Simulation summary

CsInCl3 in Pm-3m was studied in DFT-LDA, where its V/N equals 29.5 Å³ per atom. Within GFN1-xTB (tight binding), kawazulite (Bi$_2$Te$_2$Se) (uniaxial [11$\bar{2}$0] strain of +1.5%) is found to have a V/N of 28.5 Å³ per atom. Within SevenNet-0 (machine-learned potential), bismuthyl fluoride (BiOF) in R$\bar{3}$m, No. 166 is found to have a V/N of 15.8 Å³ per atom. In experiments on BiOF (P4/nmm), the volume is 14.57 Å³/atom (diffraction). Within PET-OMat-S (machine-learned potential), Hf$_2$Ir$_2$Co$_2$GaAl in P$\bar{4}$m2, No. 115 is found to have a V/N of 15.0 Å³ per atom. TiHf$_2$TaO$_8$ in C222, No. 21 was studied in DFT (PBEsol) (remark: not the ground state), where its V/N equals 13.1 Å³ per atom. In$_2$GaP$_2$As in Cm, No. 8 was studied in HSE06 hybrid DFT, where its V/N equals 24.6 Å³ per atom. Within r2SCAN meta-GGA, CaN$_6$ in Fddd, No. 70 (-2.4% biaxial strain parallel to (100)) is found to have a V/N of 12.8 Å³ per atom. Bi2S2Se in R-3m was studied in rev-vdW-DF2, where its V/N equals 27.1 Å³ per atom. Within DFT-LDA, Li$_7$Cu in Cmmm, No. 65 is found to have a V/N of 16.2 Å³ per atom. Within MEAM (force field), Mn14CrCo in P4/mmm is found to have a V/N of 12.4 Å³ per atom. Within DFT-LDA, NpB$_2$Ge in R$\bar{3}$m, No. 166 is found to have a V/N of 14.8 Å³ per atom. Within r2SCAN meta-GGA, LiBi$_2$NbO$_6$ in R3, No. 146 (R3 atomic arrangement with 40% mixed pairs) (remark: doubtful: a label or description may not fit the structure that was computed) is found to have a V/N of 14.2 Å³ per atom. Mn2Fe2PtNi3 in C2/m was studied in PET-OMat-S (machine-learned potential), where its V/N equals 12.3 Å³ per atom. Fe$_2$MnPd in Fm$\bar{3}$m, No. 225 (under 5 GPa pressure) was studied in DFT (PBEsol) (remark: doubtful), where its V/N equals 12.0 Å³ per atom. FePd2Ni in P2/m was studied in EAM (force field), where its V/N equals 13.2 Å³ per atom. CuAu-ordered In$_{0.5}$Al$_{0.5}$As in P$\bar{4}$m2, No. 115 (under 2 GPa pressure) was studied in DFT (PBEsol), where its V/N equals 24.7 Å³ per atom. Within HSE06 hybrid DFT, hexagonal tungsten monocarbide is found to have a V/N of 10.3 Å³ per atom. In the lab, WC (P-6m2) shows a volume of 10.38 Å³/atom (300 K, diffraction). Within HSE06+D3(BJ), C$_4$H$_6$S in C2/c, No. 15 is found to have a V/N of 10.6 Å³ per atom. CaBePH in P3m1, No. 156 was studied in HSE06 hybrid DFT, where its V/N equals 13.5 Å³ per atom. Within rVV10, C$_8$H$_6$Se$_2$ in P2$_1$/c, No. 14 (under 2 GPa pressure) is found to have a V/N of 10.8 Å³ per atom. Within PET-OMAD-S (machine-learned potential), Pt3AgGa2 in P4/mmm is found to have a V/N of 14.9 Å³ per atom. Na$_4$HgP$_2$ in R$\bar{3}$m, No. 166 (uniaxial [0001] strain of +1.5%) was studied in PET-OMat-S+D3(BJ) (machine-learned potential), where its V/N equals 25.3 Å³ per atom. As measured, unstrained Na4HgP2 (R-3m) has a volume of 26.32 Å³/atom (diffraction). Mn$_6$B$_2$Si in Immm, No. 71 (-2.4% biaxial strain parallel to (100)) was studied in r2SCAN meta-GGA, where its V/N equals 9.1 Å³ per atom. Within PET-OMat-S (machine-learned potential), Sr$_2$YScAg$_4$Zn$_4$ in C2/m, No. 12 is found to have a V/N of 23.3 Å³ per atom. lanthanum sesquioxide (La$_2$O$_3$) in Pnma, No. 62 (-0.5% biaxial strain parallel to (100)) was studied in PET-OMat-S+D3(BJ) (machine-learned potential), where its V/N equals 15.6 Å³ per atom. Experimentally, unstrained La2O3 (Ia-3) has a volume of 18.62 Å³/atom (diffraction). W$_3$MoS$_2$Se$_4$Te$_2$ in P3m1, No. 156 was studied in r2SCAN+D3(BJ), where its V/N equals 21.0 Å³ per atom. Within DFT (PBEsol), LiBa$_2$PtO$_6$ in I4/mmm, No. 139 is found to have a V/N of 12.9 Å³ per atom. NbFeGa$_5$ in P4/mmm, No. 123 was studied in SOGGA, where its V/N equals 14.9 Å³ per atom. Within r2SCAN meta-GGA, AgCu2MnSe4 in P1 is found to have a V/N of 22.3 Å³ per atom. Within DFT (PBEsol), CaCdPH in P6$_3$mc, No. 186 is found to have a V/N of 18.3 Å³ per atom. Within HSE06+D3, CHN$_5$O$_3$ in Cc, No. 9 (uniaxial [001] strain of -1.6%) is found to have a V/N of 11.3 Å³ per atom. As measured, unstrained CHN5O3 (Cc) has a volume of 11.22 Å³/atom (173 K, diffraction). Hf3TiO8 in Pm-3m was studied in rev-vdW-DF2, where its V/N equals 10.4 Å³ per atom.